Simulation summary

Compound; Symmetry; System; expt.; Method; Remark; Result
F₅KNaV; No. 63; -; -; r2SCAN meta-GGA; -; magnetic moment 0.25 Bohr magnetons per atom
O₉Pb₃Ti₂Zr; No. 99; +0.75% (001) biaxial strain; -; DFT (PBE); -; directional harmonic mean hole mass ⟨1/mh*⟩⁻¹ 0.594 m0
Ga; Cmce; -3.6% biaxial strain in the (001) plane; unstrained Ga (Cmce): highest zone-centre phonon = 246 cm⁻¹ (Raman scattering); SevenNet-0 (machine-learned potential); "doubtful: it relaxed to a cell whose proportions differ from the given one's by over 8%; without LO-TO splitting"; highest phonon wavenumber at q = 0 (without LO–TO splitting) 188 cm-1
SbTeTh; No. 129; +1.5% biaxial strain in (001), no Poisson relaxation; -; r²SCAN+rVV10; -; near-Fermi-level density of states (DOS, window half-width ≈ 0.2 eV) 0.386 states/eV per atom
As₅Ta₃; No. 47; -; -; DFT-LDA; -; near-Fermi-level density of states (DOS, window half-width ≈ 0.2 eV) 0.543 states/eV per atom
Pd₃Zn; No. 166; at the lattice parameters of Cu₃Zn; -; DFT (PBEsol); -; "near-Fermi-level density of states (DOS, window half-width ≈ 0.2 eV) 0.644 states/eV per atom; mean Fermi speed 5.107 10⁵ m/s"
2H-Ge; -; shear strain of +1.2% between the [112̄0] and [0001] directions; unstrained Ge (4-layer polytype, P63/mmc): highest zone-centre phonon = 299 cm⁻¹ (powder, Raman); Tersoff (force field); without LO-TO splitting; highest phonon wavenumber at q = 0 (without LO–TO splitting) 333 cm-1
La₃N₃O₄Ti₂; No. 119; -; -; PBE0; -; calculated smallest direct gap 2.979 eV
GeSnTe₂; No. 8; -; -; DFT-LDA; without LO-TO splitting; highest phonon wavenumber at q = 0 (without LO–TO splitting) 152 cm-1
Al₃GaO₆; No. 148; -; Al3GaO6 (alloy, R-3c): band gap = 7.88 eV (film, XPS energy-loss onset); PBE0@PBE; -; calculated smallest direct gap 7.136 eV
BiCuO₂; No. 156; at a pressure of 8 GPa; -; PBE0; -; calculated smallest direct gap 2.761 eV
AlRu₂W; No. 225; -; -; MACE-MPA-0 (machine-learned potential); without LO-TO splitting; highest phonon wavenumber at q = 0 (without LO–TO splitting) 303 cm-1
zinc blende PbTe; -; -; -; revPBE+D3(BJ); doubtful: the cell is unstable against strain in DFT; "elastic modulus C11 37.55 GPa; elastic modulus C12 39.20 GPa; elastic modulus C44 -11.49 GPa"
InN₅Sc₄; No. 166; -; -; DFT (PBE); doubtful: it includes the strain energy of another functional's geometry; enthalpy of formation -1.45 eV/atom
Cr₂N₅Ti₃; No. 12; -; -; rVV10; -; magnetic moment 0.39 Bohr magnetons per atom
LaBiAl2O6; P4/mmm; -; -; DFT-LDA; -; enthalpy of formation -3.12 eV/atom
GeSi9; R3m; -; -; Tersoff (force field); without LO-TO splitting; highest phonon wavenumber at q = 0 (without LO–TO splitting) 530 cm-1
Mo₃NbSe₈; No. 187; -; -; rev-vdW-DF2; doubtful: it includes the strain energy of another functional's geometry; enthalpy of formation -0.67 eV/atom
Hf2S3Se; P3m1; +3% biaxial strain in the (0001) plane, other dimensions held; -; DFT (PBE); -; directional harmonic mean hole mass ⟨1/mh*⟩⁻¹ 0.390 m0
AlN₃ScY; No. 156; -; -; MACE-MPA-0 (machine-learned potential); -; enthalpy of formation -1.50 eV/atom
AlTaO4; Cmmm; -; -; r2SCAN meta-GGA; -; average electron effective mass 0.88 m0
MgZn3S2Te2; P3m1; -; -; PBE+D3(BJ); without LO-TO splitting; highest phonon wavenumber at q = 0 (without LO–TO splitting) 354 cm-1
Cu3Ni3P4Cl4; Imm2; -; -; DFT (PBEsol); -; calculated bandgap energy 0.00 eV
GeO₈Si₃; No. 12; -1% (100) biaxial strain; -; DFT (PBEsol); -; "directional harmonic mean hole mass ⟨1/mh*⟩⁻¹ 1.264 m0; total energy per atom referenced to zero strain 2.916 meV/atom; direction-averaged in-plane stress σip (positive for tension) -5.305 GPa"
O₂Si; No. 70; uniaxially strained by +0.5% along [100]; -; DFT (PBE); -; "directional harmonic mean hole mass ⟨1/mh*⟩⁻¹ 2.362 m0; total energy per atom referenced to zero strain 0.172 meV/atom; uniaxial stress (tension positive) 0.519 GPa"
FeGeKO₄; No. 159; -; -; PBE+U; -; magnetic moment 0.00 Bohr magnetons per atom
WMoS3Se; P3m1; -1% biaxial strain in the (0001) plane; -; GFN1-xTB (tight binding); -; "directional harmonic mean hole mass ⟨1/mh*⟩⁻¹ 0.734 m0; total energy per atom referenced to zero strain 2.286 meV/atom; direction-averaged in-plane stress σip (positive for tension) -2.109 GPa"
Hf2SnGeO8; Immm; -0.5% biaxial strain in the (100) plane; -; PET-OMAD-S+D3(BJ) (machine-learned potential); -; "total energy per atom referenced to zero strain 0.676 meV/atom; direction-averaged in-plane stress σip (positive for tension) -1.877 GPa"
RbTl2Bi; Fm-3m; +1.6% biaxial strain in the (001) plane, other dimensions held; -; DFT (PBE); -; "near-Fermi-level density of states (DOS, window half-width ≈ 0.2 eV) 0.169 states/eV per atom; mean Fermi speed 5.331 10⁵ m/s; total energy per atom referenced to zero strain 2.214 meV/atom; direction-averaged in-plane stress σip (positive for tension) 0.693 GPa"
Cd₄S₅TeZn₂; No. 156; at a pressure of 2 GPa; -; r²SCAN+D3(BJ); -; calculated bandgap energy 0.77 eV
Ge₂Sc₂Te₅; No. 164; +1.6% (101̄0) biaxial strain; -; rev-vdW-DF2; -; "c-axis lattice parameter 17.33 Å; ρ 5.513 g cm⁻³; mean nearest-neighbour distance 2.920 Å; minimum first-shell coordination distance d_min of Ge 2.969 Å; maximum first-shell Ge–neighbour separation r_max 3.011 Å; strain along the (101̄0) plane normal -0.772 %"
FeNbS₄; No. 187; +4.5% (0001) biaxial strain; -; vdW-DF2; -; magnetic moment 0.30 Bohr magnetons per atom